Computed values

Q: What does PET-OMAD-S (machine-learned potential) give for CaLa (Pm-3m)?
A: The volume is 37 Å^3/atom.

Task: estimate the MEAM (force field) result for Fe2CoNi (P4/mmm).
Answer: volume 12 Å^3/atom

Q: What does PBEsol give for Si2N2O (Cmc21)?
A: The volume is 12 Å^3/atom.
When it is measured, the volume is 11.70 Å³/atom (diffraction).

Q: What does PET-MAD-S 1.6 (machine-learned potential) give for Ga4Sc3AlP8 (Fmm2)?
A: The volume is 22 Å^3/atom.

Task: estimate the SevenNet-l3i5 (machine-learned potential) result for ordered In₀.₅Ga₀.₂₅Al₀.₂₅N (Cm).
Answer: volume 13 Å^3/atom

Q: What does SevenNet-0 (machine-learned potential) give for chalcopyrite zinc silicon phosphide (I-42d)?
A: The volume is 19 Å^3/atom.

Q: What does PBE+D3(BJ) give for ordered Cd₀.₅Zn₀.₅Te (I-42d)?
A: The volume is 32 Å^3/atom.

Q: What does PBE+D3(BJ) give for zinc-blende BP (F-43m)?
A: The volume is 11 Å^3/atom.
Measurements on it find a volume of 11.77 Å³/atom (diffraction).

Task: estimate the r2SCAN result for H₆LiNaSi (F-43m).
Answer: volume 9 Å^3/atom

Task: estimate the PBE result for B1 lead telluride.
Answer: volume 35 Å^3/atom
When it is measured, the volume is 33.73 Å³/atom (diffraction).

Task: estimate the PET-MAD-S 1.6 (machine-learned potential) result for Ag₃Cl₄Li (C2/m).
Answer: volume 20 Å^3/atom

Task: estimate the PBE result for ZrTe (P-6m2).
Answer: volume 24 Å^3/atom
Experimentally, it has a volume of 23.63 Å³/atom (diffraction).

Q: What does PBEsol give for paraelectric cesium dihydrogen phosphate?
A: The volume is 14 Å^3/atom.
Experiment gives it a volume of 14.67 Å³/atom (diffraction).

Q: What does PBE give for Bi₂Se₃ (bismuth(III) selenide) (Pnma)?
A: The volume is 31 Å^3/atom.
Experiment gives Bi2Se3 (Pnma) a volume of 28.11 Å³/atom (diffraction).

Q: What does SevenNet-l3i5 (machine-learned potential) give for NaAgBi2O6 (R3)?
A: The volume is 15 Å^3/atom.

Q: What does PET-OMat-S (machine-learned potential) give for PtNiGeSi (Pmn21)?
A: The volume is 15 Å^3/atom.